First-principles data

At the DFT-PBE level, LiFePO₄ (lithium iron phosphate) [I4̄] (AFM stacking of FM (110) layers) shows a net spin moment of 0.00 Bohr magnetons per atom. Experimentally, LiFePO4 (orthorhombic olivine, Pnma) has a saturation moment per atom of 0.6286 μB (single crystal, in a saturating field, 5 K, pulsed-field magnetization).

At the AM05 level, YCo5 [P6/mmm] shows a net spin moment of 1.14 Bohr magnetons per atom. Experiment gives it a saturation moment per atom of 1.39 μB (CaCu5 type, 4.2 K).

At the DFT-PBE level, NiRhFe₂ [P4/mmm] (ε_[001] = -1.5%, uniaxial) shows a net spin moment of 1.88 Bohr magnetons per atom.

According to DFT-r2SCAN, ScBa2Ni3O7 [Pmmm] (at 8 GPa) has a net spin moment of 0.22 Bohr magnetons per atom.

According to DFT-PBE, Ni₃Co₃Fe₂ [P4̄m2] (-3% biaxial strain parallel to (001), zero out-of-plane strain) has a net spin moment of 1.48 Bohr magnetons per atom.

According to DFT-r2SCAN, CoAl (cobalt aluminide) [Pm3̄m] (in the RhAl lattice) (remark: doubtful) has a net spin moment of 0.17 Bohr magnetons per atom.

According to PBE+D2, MnCoOS [Cm] (+1% uniaxial strain along [010]) has a net spin moment of 0.00 Bohr magnetons per atom.

According to DFT-PBE, Ni₃PtFe₄ [Cmmm] (ε_[010] = +1%, uniaxial) has a net spin moment of 1.63 Bohr magnetons per atom.

At the WC level, NiCoFe₂B₂ [Fmm2] (+2.25% (001) biaxial strain) shows a net spin moment of 0.69 Bohr magnetons per atom.

At the DFT (LDA) level, Re₂S₂SeTe [P3m1] shows a net spin moment of 0.03 Bohr magnetons per atom.

At the DFT (LDA) level, CdI2-type iron(II) bromide (+1% uniaxial deformation along [112̄0], cell otherwise fixed) shows a net spin moment of 1.33 Bohr magnetons per atom. Experiment gives unstrained FeBr2 (P-3m1) a saturation moment per atom of 1.416 μB (in a saturating field, 4.2 K, magnetization above the metamagnetic transition at 3.15 T).

According to DFT-PBEsol, Ni₂PBr [P3m1] has a net spin moment of 0.15 Bohr magnetons per atom.

At the rev-vdW-DF2 level, TaCrTe₄ [P2/m] (ε_[010] = -1%, uniaxial) shows a net spin moment of 0.42 Bohr magnetons per atom.

According to DFT-r2SCAN, CrN [I4/mmm] (-3% biaxial strain in the (001) plane) has a net spin moment of 0.00 Bohr magnetons per atom.

According to DFT (LDA), LiPd2FeO4 [C2/m] (+3% biaxial strain in the (010) plane) has a net spin moment of 0.27 Bohr magnetons per atom.

At the DFT-r2SCAN level, PrFeS3 [Pm-3m] shows a net spin moment of 1.07 Bohr magnetons per atom.